DFT-r2SCAN run on NaBiZn2F8 (Cmmm) finished: energy offset between the first and second valence bands = 0.86 eV
DFT-r2SCAN run on strontium silver fluoride SrAg2F11 (I4/mcm, tetragonal) finished: volume per atom = 15 A^3/atom
DFT-r2SCAN run on lanthanum cobalt nitride LaCoN3 (C2/m, monoclinic) finished: n-type DOS effective mass = 5.1 m_0, effective density of states for electrons at T = 300 K = 2.9e+20 cm⁻³, ΔE to next CB = 0.07 eV, mh* = 3.1 m_0, density-of-states mass md* for holes = 9.6 m_0, effective valence band density of states (300 K) = 7.5e+20 cm⁻³
DFT-r2SCAN run on Sc5AsSe4 (Immm) finished: reflectance at 450 nm = 21 %, reflectance at 550 nm = 11 %, reflectance at 633 nm = 28 %, reflectance at 650 nm = 33 %
r2SCAN+rVV10 run on Cl3 Cs2 K5 O2 (I4/mmm, tetragonal) finished: formation enthalpy = -1.8 eV atom⁻¹
DFT-r2SCAN run on CaZrPd2 (P4/mmm) finished: n(Zr 4d) per atom summed over filled states = 3.0, Zr 4d-band center vs. EF (occupied states) = -2.70 eV, n(Pd 4d) per atom summed over filled states = 9.3, Pd 4d-band center vs. EF (occupied states) = -3.49 eV
DFT-r2SCAN run on BaRh4P2 (P42/mnm) finished: electronic DOS at the Fermi energy = 0.56 per eV per atom
DFT-r2SCAN run on cesium rubidium palladium fluoride CsRbPdF6 (P3m1, trigonal) finished: volume per atom = 17 A^3/atom
r2SCAN+rVV10 run on C10H6Br2Cl2CuI2N2 (C2/c, monoclinic) finished: dNN(C–H) = 1.08 angstrom, dNN(C–N) = 1.34 angstrom, distance between nearest carbon atoms = 1.38 angstrom, dNN(C–Br) = 1.88 angstrom, dNN(Cu–N) = 2.00 angstrom, dNN(C–I) = 2.09 angstrom
DFT-r2SCAN run on intermetallic LaPd2Al3 (P6/mmm, hexagonal) finished: calculated VBM–CBM gap = 0.0 eV [expt.: band gap = 0 eV (a metal, no gap)]
r2SCAN+rVV10 run on calcium nickel germanide Ca2NiGe (R3m, rhombohedral) finished: K0 = 32 GPa
DFT-r2SCAN run on yttrium rhodium platinum germanide Y2RhPt3Ge4 (P-4m2, tetragonal) finished: plasma frequency = 4.46 eV, root-mean-square Fermi velocity = 5.37 ×10⁵ m/s, ρ·λ = 13.8 ×10⁻¹⁶ Ω m², min. plasma freq. = 4.13 eV, Drude plasma energy (maximum over directions) = 4.61 eV, product of bulk resistivity and mean free path (ρ0λ) along the optimal axis = 12.8 ×10⁻¹⁶ Ω m²
DFT-r2SCAN run on intermetallic Ti3MoNi (Cmcm, orthorhombic) finished: Bader partial charge averaged over Ti sites = 0.90 e, Bader partial charge averaged over Mo sites = -1.31 e, Bader partial charge averaged over Ni sites = -1.39 e
r2SCAN+rVV10 run on intermetallic Ba2NiRhBi4 (Amm2, orthorhombic) finished: DOS at EF with SOC = 0.43 per eV per atom
DFT-r2SCAN run on intermetallic Nb8Au (I4/mmm, tetragonal) finished: reflectance at 450 nm = 56 %, reflectance at 550 nm = 61 %, reflectance at 633 nm = 65 %, reflectance at 650 nm = 66 %
DFT-r2SCAN run on intermetallic MgAu8Sn2 (Immm, orthorhombic) finished: average Bader volume of Mg = 5.5 Å^3, average Bader volume of Au = 20.9 Å^3, average Bader volume of Sn = 19.8 Å^3